Calculated properties

According to DFT (LDA), the (110) surface of TiNbSi4 in F222 (6.3 Å film) has a work function of 4.40 eV. According to DFT (r2SCAN), CsI₃ in Pnma has a formation energy of -1.14 eV/atom. In experiments on it, the formation enthalpy is -361 kJ/mol (orthorhombic). According to PET-OMAD-S (machine-learned potential), HgMgZn4S4Se2 in Cm has a transverse speed of sound in a polycrystal of 2.177 km/s and an elastic Debye temperature of 260.8 K. According to HSE06@PBE, the Cs₂SiF₆ (1 1 0) surface in Fm3̄m (t_film = 9.4 Å) has a calculated smallest direct gap of 8.543 eV. At the DFT (r2SCAN) level, the (10-10) surface of wurtzite GaSb in P63mc (14.9 Å film) shows a calculated band gap of 0.64 eV. Experimentally, GaSb (P63mc) has a band gap of 0.84 eV (nanostructure, monochromated valence EELS onset). At the PBE0@PBE level, a two-dimensional structure of 2H-WSSe (1 monolayer) (remark: doubtful) shows an ionization energy of 5.61 eV. At the hybrid DFT (HSE06) level, InSc₂YN₄ in I4/mmm shows a calculated widest gap near the Fermi level of 1.650 eV and a calculated gap between filled and empty levels of 1.650 eV. At the r2SCAN+rVV10 level, a substitutional iron impurity at the molybdenum site (site 1 of 2) in Mo₃TaS₈ in P6̄m2 (1-in-9 replacement) (remark: doubtful: it includes the strain energy of another functional's geometry) shows a substitution energy of 3.40 eV. At the hybrid DFT (HSE06) level, ordered In₀.₅Ga₀.₅P₀.₅Sb₀.₅ in P3m1 shows a calculated smallest direct gap of 0.664 eV. At the DFT-PBEsol level, a slab cut parallel to the (112̄0) plane of ordered GaAs₀.₅Sb₀.₅ (parent-cubic {110} orientation, thickness of about 8 Å, with replacement of the outermost arsenic by nitrogen) shows a mean distance to the nearest neighbour of 2.229 Å, a height between the outermost atoms of 6.804 Å and a distance from a replaced site to the nearest atom of the rest of the film of 1.909 Å. At the TPSS level, the neutral tantalum vacancy in FeTaSb in I4̄m2 (24-atom supercell, -0.5% in-plane biaxial strain, (001)-oriented in the ordered crystal's frame, pure-element reservoirs) (remark: doubtful: it includes the strain energy of another functional's geometry) shows a formation energy of 3.14 eV. At the DFT (r2SCAN) level, the B2 AlCo (1 1 0) surface in Pm3̄m (t_film = 12.0 Å) shows a surface energy of 2.43 J/m2. According to r2SCAN+rVV10, Ga3Al2InSb6 in Cm (remark: doubtful: it includes the strain energy of another functional's geometry) has a formation energy of 0.05 eV/atom. At the SevenNet-0 (machine-learned potential) level, NiIrSi₂ in Pmm2 shows a bulk modulus of 230 GPa. According to DFT-PBE, V₂Nb₄C₃N₃ in C2/m has a density of states within about 0.4 eV of the Fermi level of 0.520 states/eV per atom. At the revTPSS level, VNb₂CN₂ in Amm2 shows a density of states within about 0.4 eV of the Fermi level of 0.501 states/eV per atom. At the DFT (r2SCAN) level, Ni₂IrCoSi₈ in R3̄m shows a volume of 13.4 Å³/atom. At the PET-MAD-S 1.6 (machine-learned potential) level, the TaTiGe₂Si₂ (1 0 0) surface in C2 (t_film = 6.4 Å) shows a surface energy of 1.84 J/m2. At the DFT-PBEsol level, Al₃P₂Sb in I4̄m2 shows a volume of 23.1 Å³/atom. At the DFT (r2SCAN) level, the rocksalt CaO (1 1 0) surface (t_film = 3.4 Å) (remark: doubtful: it includes the strain energy of another functional's geometry) shows a surface energy of 1.37 J/m2. In the lab, CaO (Fm-3m) shows a mean surface energy of 1.31 J/m² (298 K, surface enthalpy). According to DFT-PBEsol, neutral copper in an interstitial position in YTlS₂ in R3̄m (28-atom supercell, referenced to the pure elements) has a formation energy of 1.66 eV. According to PBE+D3(BJ), Sn₂HfSe₆ in C2/m has a calculated gap between filled and empty levels of 0.098 eV. At the DFT-PBEsol level, FeCo2O4 in Fd-3m shows a density of 6.034 g/cm³, a mean distance to the nearest neighbour of 1.919 Å, a lattice constant a of 8.059 Å and a mean distance from Co to its 6 nearest neighbours of 1.918 Å. In experiments on FeCo2O4 (Fd-3m), a = 8.254 Å (spinel). According to PBE+U, a two-dimensional structure of CrOCl has a largest spin moment on one atom of 2.991 μB.